DFT results

PBE predicts that an ultrathin sheet of vanadium(IV) telluride has a magnetic moment of 0.3 μB/atom. PBE predicts that Co3Fe2Ni3 (space group P-4m2) (biaxial ε_∥ = +2.25%, (001) plane) has a magnetic moment of 1.5 μB/atom. PBE+U gives CoNiO4Sn (space group Imma) a magnetic moment of 0.1 μB/atom. PBE predicts that Al3CoN (space group R3m) has a magnetic moment of 0.1 μB/atom. RPBE gives FePtNi2 (space group Pmma) (-1.2% uniaxial strain along [100]) a magnetic moment of 1.2 μB/atom. PBE gives MoReSe4 (space group P-6m2) a magnetic moment of 0.0 μB/atom. rev-vdW-DF2 predicts that bismuth manganese trioxide (space group C2/m) has a magnetic moment of 0.0 μB/atom. Experiment gives BiMnO3 (monoclinic distorted perovskite, C2/c) a saturation moment per atom of 0.784 μB (magnetization). PBE gives AgCo3W2 (space group R-3m) a magnetic moment of 0.7 μB/atom. r2SCAN predicts that F12Li3Mn2Na (space group P-3) has a magnetic moment of 0.3 μB/atom. PBEsol gives μ-Co7Mo6 (biaxial ε_∥ = +0.8%, (0001) plane) a magnetic moment of 0.1 μB/atom. PBE predicts that FeMnPd (space group I4mm) ([001], [100] shear strain component = +2.4%) has a magnetic moment of 0.0 μB/atom. r2SCAN+rVV10 gives FeSe4Ta (space group P-6m2) (ferromagnetic) a magnetic moment of 0.4 μB/atom. r2SCAN gives hcp Co (space group P63/mmc) a magnetic moment of 1.8 μB/atom. When Co (P63/mmc) is measured, the saturation moment per atom is 1.715 μB (extrapolated to 0 K). PBEsol gives an ultrathin sheet of AsCrS4 (strained +1.5% along both in-plane axes) (remark: not the ground state; doubtful: the k-mesh, or the interpolation on it, may be too coarse) a magnetic moment of 0.5 μB/atom. LDA predicts that CoMn (space group P-6m2) (keeping the TiCo lattice) has a magnetic moment of 1.8 μB/atom. RPBE predicts that Rb4CuPBr3 (space group P-6m2) (at 0.5 GPa) has a magnetic moment of 0.0 μB/atom.